Formula; Space group; Case; Functional; Remark; Theoretical band gap [eV]; experiment
In1 Te1; C2/m, no. 12; fixed InSe cell; PBE+D3; doubtful: it relaxed to a cell whose proportions differ from the given one's by over 8%; 0.39; unstrained In1 Te1 (tetragonal TlSe-type, I4/mcm): band gap = 0.4 eV (77 K, scanning tunnelling spectroscopy)
InGaS2; P-6m2; +3% uniaxial strain along [0001], other dimensions held; LDA; -; 0.97; -
beta-Si3N4; P63/m; -; HSE06@PBE; -; 5.79; Si3N4 (amorphous): band gap = 5.0 eV (298 K)
Pt1 Si1 V1; F-43m, no. 216; -; SCAN; -; 0.00; -
As2 Ga3 In2 P3; Cm, no. 8; (100) plane strained biaxially by -0.75%; HSE06@PBE; -; 1.21; -
Ag1 As1 Cl1 In1; P3m1, no. 156; (0001) plane strained biaxially by -1%; HSE06@PBE; -; 1.01; -
O6 Ru1 Sn1 Sr2; I4/m, no. 87; -; optB86b-vdW; -; 0.00; -
zinc-blende InP; -; -; HSE06@PBE; -; 1.33; band gap = 1.35 eV (sphalerite, at Γ)